Calculations on neutral interstitial Cu in tetragonal YGaAl6N8 [P-42m, no. 111] (32-atom supercell, elemental reference states) with r2SCAN+D3(BJ)-ATM (remark: doubtful: it includes the strain energy of another functional's geometry) yield a defect formation energy of 5.9 eV.
Calculations on Cl incorporated on the O sublattice (5-fold site) in monoclinic Ba2YZrO6 [C2/m, no. 12] (site fraction 1/18) with DFT-HSE06 yield an average DOS within approximately ±0.4 eV of the Fermi level of 0.564 states/eV per atom.
With DFT-PBEsol, we obtain for the (100) facet of monoclinic Ni5Ge [C2/m, no. 12] (7.4 Å thick film) an E_vac − E_F of 4.6 eV.
Calculations on YAlSi [P31m] with DFT-HSE06 yield an average DOS within approximately ±0.4 eV of the Fermi level of 0.324 states/eV per atom.
Calculations on a neutral N vacancy defect in trigonal OsCd2C6N6 [P-31m, no. 162] (simulation box of 30 atoms) with DFT-HSE06 yield a theoretical largest energy gap near the Fermi level of 1.488 eV, a theoretical E_gap (HOMO-LUMO) of 1.388 eV, a net spin magnetisation per cell of 1 μ_B and a maximum site-projected spin moment of 0.335 μ_B.
Calculations on InBi3Te4 [I4/mmm] with SevenNet-l3i5 (machine-learned potential) yield an elastic stiffness c44 of 4.57 GPa, an isotropic Poisson ratio (VRH) of 0.380, a polycrystalline longitudinal sound velocity of 2.693 km s⁻¹, a speed of sound (shear waves, polycrystal) of 1.184 km s⁻¹ and a θ_D^el of 122.6 K.
With BEEF-vdW, we obtain for triclinic TiAuZnGa [P-1, no. 2] a volume of 16 Å³/atom.
Calculations on the (110) facet of cubic MoCr [Pm-3m, no. 221] (6.3 Å thick film) with MACE-MPA-0 (machine-learned potential) yield a surface energy per unit area of 2.7 J/m^2.
With rMS-RPBEl, we obtain for a neutral V vacancy in V2CS [R-3m] (28-atom cell, from the pure elements) (remark: doubtful: it includes the strain energy of another functional's geometry) a defect formation energy of 2.1 eV.
With MACE-MPA-0 (machine-learned potential), we obtain for orthorhombic MgCd2SSe2 [Cmc2_1, no. 36] a ΔE_f of -0.9 eV atom⁻¹.
With DFT-PBEsol, we obtain for monoclinic Hf6Ta2Si2GeC [C2, no. 5] a polycrystalline longitudinal sound velocity of 5.010 km s⁻¹, a speed of sound (shear waves, polycrystal) of 2.985 km s⁻¹ and a θ_D^el of 384.6 K.
Calculations on a neutral Hf vacancy in HfFePtAl [F-43m] (32-atom cell, from the pure elements) with SevenNet-0 (machine-learned potential) yield a defect formation energy of 3.2 eV.
Calculations on monoclinic Zr2PtGeSi [C2/m, no. 12] with DFT-r2SCAN yield an average DOS within approximately ±0.4 eV of the Fermi level of 0.442 states/eV per atom, a G_H of 75.38 GPa, a Young's modulus (Voigt–Reuss–Hill average) of 196.2 GPa, an isotropic Poisson ratio (VRH) of 0.301, a polycrystalline longitudinal sound velocity of 5.401 km s⁻¹ and a speed of sound (shear waves, polycrystal) of 2.880 km s⁻¹.
With DFT-r2SCAN, we obtain for the (110) facet of tetragonal RuNi3Al4 [P4/mmm, no. 123] (8.3 Å thick film) a theoretical E_g of 0.0 eV.
With DFT-PBEsol, we obtain for the (11-20) facet of trigonal TlCdAsBr6 [P312, no. 149] (6.9 Å thick film) a surface energy per unit area of 0.1 J/m^2.
With DFT (LDA), we obtain for the (0001) facet of trigonal Ta2MoCo9 [P-3m1, no. 164] (18.6 Å thick film) (remark: doubtful: it includes the strain energy of another functional's geometry) a surface energy per unit area of 3.4 J/m^2.
Calculations on hexagonal Y3MnAl3Si2 [P-62m, no. 189] with PBEsol+SOC (remark: not the ground state) yield an average DOS within approximately ±0.2 eV of the Fermi level of 0.574 states/eV per atom, a maximum site-projected spin moment of 2.070 μ_B and a maximum magnitude of the site-projected orbital moment of 0.022 μ_B.
With DFT (LDA), we obtain for a neutral La vacancy defect (5-fold site) in rhombohedral La8As3P3N [R-3m, no. 166] (simulation box of 30 atoms) an average DOS within approximately ±0.4 eV of the Fermi level of 0.436 states/eV per atom.
Calculations on the (001) facet of tetragonal Cd4SnS5 [I4/mmm, no. 139] (13.6 Å thick film) with rev-vdW-DF2 (remark: doubtful) yield an E_vac − E_F of 4.4 eV.
With DFT-PBEsol, we obtain for a thin film exposing the (11-20) face of HfAgZn (t ≈ 9 Å, outermost Ag atoms replaced with Mg) an average DOS within approximately ±0.2 eV of the Fermi level of 0.687 states/eV per atom.
Calculations on the (11-20) facet of rhombohedral LaFe2Si [R-3m, no. 166] (8.1 Å thick film) with r2SCAN+rVV10 yield an E_vac − E_F of 3.7 eV.
Calculations on the (010) facet of orthorhombic MoPd5 [Cmmm, no. 65] (17.4 Å thick film) with r2SCAN+SOC yield a surface energy per unit area of 1.5 J/m^2.
Calculations on Ta substituting for Ag in hcp Ag [P63/mmc] (1 in 36) with DFT-HSE06 (remark: doubtful: it includes the strain energy of another functional's geometry) yield a substitution energy E_sub of 2.6 eV.
Calculations on monoclinic Ca2Ir2GaAl [C2/c, no. 15] with MACE-MPA-0 (machine-learned potential) yield a volume of 21 Å³/atom.
Calculations on rhombohedral MnCu2TeO6 [R3, no. 146] with DFT-PBEsol (remark: doubtful) yield a theoretical E_gap (HOMO-LUMO) of 0.000 eV.
In the lab, In3PAs2 (alloy, F-43m) shows a band gap of 0.7 eV (0 K, transmission edge and photoluminescence). Calculations on tetragonal In3PAs2 [I-4m2, no. 119] with DFT-HSE06 yield a theoretical smallest direct gap of 0.685 eV.
With DFT (LDA), we obtain for monoclinic ScHf3Te8 [C2/m, no. 12] (remark: doubtful: it includes the strain energy of another functional's geometry) a ΔE_f of -0.8 eV atom⁻¹.
Calculations on a neutral Ga vacancy in Hf5Ga2C3 [C2/m] (30-atom cell, from the pure elements) with MACE-MPA-0 (machine-learned potential) yield a defect formation energy of 2.1 eV.
With DFT-r2SCAN, we obtain for orthorhombic SrMg5In2 [Immm, no. 71] an average DOS within approximately ±0.2 eV of the Fermi level of 0.366 states/eV per atom.
With SG4, we obtain for the (100) facet of orthorhombic UBC [Cmcm, no. 63] (3.6 Å thick film) an E_vac − E_F of 3.0 eV.
Calculations on Al incorporated on the Mg sublattice in tetragonal MgNiAu6 [P4/mmm, no. 123] (site fraction 1/4) with DFT-PBEsol yield a substitution energy E_sub of 0.6 eV.
With r2SCAN+D3(BJ), we obtain for Ti incorporated on the In sublattice (site 3 of 3) in tetragonal In5Al2As7 [I-4m2, no. 119] (site fraction 1/10) a theoretical largest energy gap near the Fermi level of 0.342 eV and a theoretical E_gap (HOMO-LUMO) of 0.000 eV.